Calculated properties

| Formula | Space group | System | Theory | Average volume per atom [Å^3/atom] | experimental value |
|---|---|---|---|---|---|
| Ge1 Si3 Ti2 | Pmm2 | - | HSE06 hybrid DFT | 14.4 | - |
| Ti | P6/mmm | -0.75% uniaxial strain along [0001] | MEAM (force field) | 17.7 | unstrained Ti (P63/mmc): volume 17.66 Å³/atom (diffraction) |
| In2Al3As5 | I-4m2 | - | r2SCAN+SOC | 24.9 | - |
| As2 Nb1 Si2 Ta1 | P4mm | - | rev-vdW-DF2 | 16.4 | - |
| O4 Si1 Zn2 | Cmc21 | - | rigid-ion Morse (force field) | 9.0 | O4 Si1 Zn2 (R-3): volume 12.42 Å³/atom (diffraction) |
| AuInTe4 | C2/m | -3% biaxial strain in the (001) plane | HSE06 hybrid DFT | 30.2 | - |
| C2 Ge1 O4 | C2/c | - | r2SCAN+rVV10 | 12.8 | - |
| Hf1 In3 Li2 | P4/mmm | - | DFT-LDA | 18.3 | - |